When ScPt2Cd (space group P4/mmm) is calculated with vdW-DF-cx, the volume is 17.1 Å³/atom.
When SnSi3O8 (space group C2) (+1.5% (001) biaxial strain) is calculated with DFT (PBEsol), the volume is 16.1 Å³/atom.
We ran N12 on GaIn5As3Sb3 (space group Pmm2) and found that its calculated band gap is 0.00 eV.
When V6PdPt (space group Pm-3) is calculated with r2SCAN meta-GGA, the density of states within about 0.2 eV of the Fermi level is 1.410 states/eV per atom.
When ZrSe2 (space group R-3m) is calculated with MS-PBEl (remark: doubtful: it includes the strain energy of another functional's geometry), the formation energy is -1.37 eV/atom.
When CS2 (space group P42/mnm) (at p = 1 GPa) is calculated with r2SCAN+rVV10, the change in volume is -10.60 %.
Experiment gives TiC (Fm-3m) a volume of 10.13 Å³/atom (diffraction). When TiC (space group P-6m2) is calculated with WC, the volume is 10.6 Å³/atom.
When MgCo2BiO6 (space group R3) is calculated with TM, the density of states within about 0.2 eV of the Fermi level is 0.383 states/eV per atom.
When C3S8 (space group P-1) is calculated with r2SCAN+D3(BJ), the formation energy is 0.11 eV/atom.
We ran r2SCAN+D3(BJ) on alpha-O (space group C2/m) (at p = 4.5 GPa) and found that its volume is 12.7 Å³/atom.
When Ti2Fe2RhPdAl2 (space group P-4m2) is calculated with v2-sregTM (remark: doubtful), the density of states within about 0.2 eV of the Fermi level is 0.369 states/eV per atom and the spin polarisation near the Fermi level is 73.76 %.
Measurements on Sm3S4 (I-43d) find a volume of 22.27 Å³/atom (diffraction). When Sm3S4 (space group I-43d) is calculated with MACE-MPA-0 (machine-learned potential), the volume is 21.8 Å³/atom.